Calculated properties

tetragonal In2Al2SbAs3 (space group P-4m2, no. 115); LAK; volume: 28 Å³ per atom
tetragonal SrCuGa (space group P4/nmm, no. 129); HSE06 hybrid DFT; volume: 24 Å³ per atom
tetragonal V4NbB4 (space group I4/m, no. 87); r2SCAN meta-GGA; volume: 11 Å³ per atom
orthorhombic ReNi2 (space group Cmcm, no. 63); HSE06 hybrid DFT; volume: 12 Å³ per atom
NiSi2 (space group Fm-3m); r2SCAN meta-GGA; volume: 13 Å³ per atom [experiment: volume 13.17 Å³/atom (diffraction)]
Ti3WSSe7 (space group Pm); r2SCAN+rVV10; volume: 22 Å³ per atom
tetragonal MgNi2P2 (space group I4/mmm, no. 139); r2SCAN meta-GGA; volume: 13 Å³ per atom
monoclinic KLiSnS2 (space group C2/m, no. 12); DFT (PBEsol); volume: 26 Å³ per atom
rhombohedral Ta2Mo3 (space group R-3m, no. 166); PET-OMat-S (machine-learned potential); volume: 17 Å³ per atom
Ir7Rh2 (space group P-31m); MACE-MPA-0 (machine-learned potential); volume: 14 Å³ per atom
RbI (space group P63/mmc); r2SCAN+rVV10; volume: 49 Å³ per atom [experiment: RbI (Fm-3m): volume 49.21 Å³/atom (diffraction)]
tetragonal InGa2N3 (space group I-4m2, no. 119), ε_[001] = +1.5%, uniaxial; DFT (PBEsol); volume: 13 Å³ per atom
rhombohedral ScN (space group R3m, no. 160); DFT (PBEsol); volume: 14 Å³ per atom [experiment: ScN (Fm-3m): volume 10.94 Å³/atom (diffraction)]
tetragonal ZrCuAl2 (space group P4/mmm, no. 123); DFT-LDA; volume: 15 Å³ per atom
triclinic NaLi3Sn2O6 (space group P1, no. 1); r2SCAN meta-GGA; volume: 12 Å³ per atom
cubic BaSn2 (space group Fd-3m, no. 227); PBEsol+D3(BJ); volume: 29 Å³ per atom [experiment: BaSn2 (P-3m1): volume 34.65 Å³/atom (293 K, diffraction)]